First-principles data

Q: What does DFT-PBE give for GaPd2 (space group Pnma, No. 62)?
A: The lattice constant a is 5.582 Å, the lattice constant b is 4.101 Å, the lattice constant c is 7.888 Å, the density is 10.39 g/cm³, the mean distance to the nearest neighbour is 2.581 Å and the shortest distance between two atoms is 2.574 Å.
In experiments on it, a = 5.493, b = 4.064, c = 7.814 Å (diffraction, on the paper's own axes).

Q: What does DFT (LDA) give for a neutral C interstitial in Mo3TlTe3 (space group P63/m) (28-atom cell)?
A: The largest spin moment on one atom is 0.000 μB.

Q: What does DFT-PBE give for a (0001)-oriented B6P surface (space group R-3m, No. 166) (7.9 Å thin film)?
A: The mean distance to the nearest neighbour is 1.730 Å, the distance between the film's outermost nuclei is 6.409 Å and the shortest distance between two atoms is 1.591 Å.

Task: estimate the WC result for TaNbC (space group P3m1) (remark: doubtful).
Answer: mean Fermi velocity 3.197 10⁵ m/s